Calculated properties

crystal & symmetry & system & measured & functional & remark & result \\
\hline
CaTaO2N & P212121 & - & CaTaO2N (alloy, Pnma): band gap 2.6 eV & HSE06+D3 & - & calculated electronic band gap 2.80 eV \\
terbium niobium boride Tb$_{3}$Nb$_{2}$B$_{10}$ & P6/mmm & NSP calculation & - & PBE & - & shear modulus of elasticity 196 GPa; Young's modulus 448 GPa \\
Na$_{3}$CrF$_{6}$ (sodium hexafluorochromate(III)) & R3 & - & - & r2SCAN+U & - & calculated density 3.09 g cm⁻³; E$_{compound}$ − E$_{competing}$ phases 12 meV per atom \\
rock-salt CaSe & Fm-3m & - & band gap 3.85 eV (NaCl type, single crystal, 2 K, indirect, X conduction band to Γ valence band) & vdW-DF-cx & - & calculated electronic band gap 1.97 eV \\
Cs12S5F2 & C2/m & - & - & PBE & - & calculated density 3.44 g cm⁻³; E$_{compound}$ − E$_{competing}$ phases 53 meV per atom; atomisation energy per atom 2.69 eV atom⁻¹ \\
Cs$_{2}$HfF$_{6}$ (cesium hexafluorohafnate) & P-3m1 & - & - & HSEsol & - & enthalpy of formation -3.60 eV atom⁻¹ \\
P$_{3}$N$_{3}$Cl$_{3}$F$_{3}$ & Cmc2$_{1}$ & - & - & r2SCAN+D4 & - & total magnetic moment per atom 0.00 μB/atom \\
Eu-Co-Ga compound EuCo$_{2}$Ga$_{3}$ & Cmcm & - & volume 16.84 Å³/atom (diffraction) & PBE & - & volume 16.7 Å3/atom \\
lanthanum yttrium iodide LaYI$_{3}$ & C2/m & - & - & HSE06 & - & calculated minimum direct band gap 0.94 eV \\
sodium iron oxide Na$_{4}$Fe$_{3}$O$_{7}$ & C2 & - & - & r2SCAN+U & the magnetic order is undecided & total magnetic moment per atom 0.00 μB/atom \\
MnGa$_{2}$Se$_{4}$ (manganese gallium selenide) & I-4 & - & - & r2SCAN+rVV10 & - & calculated density 4.92 g cm⁻³; E$_{compound}$ − E$_{competing}$ phases -10 meV per atom; atomisation energy per atom 3.68 eV atom⁻¹ \\
Cr-Co-Ni-Ga compound CrCoNiGa & F-43m & - & - & PBE & - & maximum magnetic moment on an individual atom 2.26 Bohr magnetons; μ_0M_s 0.96 T; modulus of the electron spin polarization P(E$_{F}$) 66 %; energy gain of the FM state over the most stable alternative spin configuration 34 meV per magnetic atom \\
cesium gadolinium chloride Cs$_{2}$GdCl$_{5}$ & Cmcm & - & - & r2SCAN+rVV10 & - & enthalpy of formation -2.55 eV atom⁻¹ \\
scheelite-type CsTcO4 & I41/a & - & - & r²SCAN & - & volume 21.3 Å3/atom \\
PdY$_6$I$_{10}$ & P-1, No. 2 & - & - & r2SCAN+rVV10 & - & calculated density 5.07 g cm⁻³; E$_{compound}$ − E$_{competing}$ phases -1 meV per atom; atomisation energy per atom 4.07 eV atom⁻¹ \\
lutetium tantalum tungsten silicide Lu$_{2}$TaW$_{2}$Si$_{4}$ & P2$_{1}$/c & - & - & PBE & - & calculated density 11.20 g cm⁻³; atomisation energy per atom 6.34 eV atom⁻¹; total density of states (TDOS) at E$_{F}$ 0.42 per eV per atom \\
FeBr$_{2}$Cl & C2/c & - & - & r2SCAN+U+rVV10 & - & maximum altermagnetic spin splitting 0.36 eV; avg. altermagnetic splitting ΔE$_{avg}$ 0.058 eV; energy of the lowest non-altermagnetic order relative to the lowest altermagnetic order 34.6 meV per magnetic atom \\
cesium silver fluoride Cs$_{2}$AgF$_{6}$ & I4/mmm & - & - & r²SCAN & the magnetic order is undecided & total magnetic moment per atom 0.00 μB/atom \\
BiMnO$_{3}$ (bismuth manganite) & R-3 & - & - & HSE06 & - & volume 12.4 Å3/atom \\
Cs$_{2}$LaIO$_{6}$ & Fm-3m & - & - & r2SCAN+rVV10 & - & enthalpy of formation -1.86 eV atom⁻¹ \\
I-gold(I) bromide & I4$_{1}$/amd & - & volume 27.85 Å³/atom (diffraction) & r2SCAN+rVV10 & - & volume 27.6 Å3/atom \\
RaCl$_{2}$ (radium chloride) & Fm-3m & - & - & PBE & - & volume 36.1 Å3/atom \\
NaCl-type tin telluride & - & - & density 6.445 g/cm³ (β, cubic), cohesive energy 568 kJ/mol (heats of formation) & r2SCAN+rVV10 & - & calculated density 6.45 g cm⁻³; E$_{compound}$ − E$_{competing}$ phases -39 meV per atom; atomisation energy per atom 3.27 eV atom⁻¹ \\
thorium iridium hydride ThIrH$_{3}$ & P-6m2 & - & - & r²SCAN & - & calculated density 11.35 g cm⁻³; E$_{compound}$ − E$_{competing}$ phases 297 meV per atom; atomisation energy per atom 4.32 eV atom⁻¹ \\